Measurements on unstrained CaS (Fm-3m) find a smallest direct gap of 5.34 eV. NaCl-type CaS ((111) biaxial strain, ε = +0.8%) was studied in PBE0@PBE, where its calculated minimum vertical band gap equals 5.099 eV.

Within DFT (PBEsol), B₂NP (space group P4̄m2, no. 115) (-1.5% biaxial strain parallel to (001), zero out-of-plane strain) is found to have a calculated minimum vertical band gap of 0.994 eV.

Within DFT (PBEsol), Al₂GaP₂N (space group I4̄m2, no. 119) is found to have a calculated minimum vertical band gap of 0.351 eV.

HgMgS₂ (space group P4̄m2, no. 115) ((001) biaxial strain, ε = -1%) was studied in HSE06 hybrid DFT, where its calculated minimum vertical band gap equals 2.096 eV.

Within HSE06@PBE, KO₃Br (space group R3m, no. 160) (+3.6% biaxial strain parallel to (0001), zero out-of-plane strain) (remark: doubtful: the step to a band edge, which was taken from another method's bands, may not hold here) is found to have a calculated minimum vertical band gap of 5.521 eV.

As measured, MgTe (F-43m) has a band gap of 3.6 eV. Within HSE06@PBE, zincblende MgTe is found to have a calculated minimum vertical band gap of 3.231 eV.

Measurements on NaF (Fm-3m) at ambient pressure find a band gap of 11.5 eV. Within HSE06@PBE, rock-salt NaF (at 1.5 GPa) is found to have a calculated minimum vertical band gap of 8.682 eV.

Within DFT (PBE), antifluorite Be₂C is found to have a calculated minimum vertical band gap of 4.090 eV.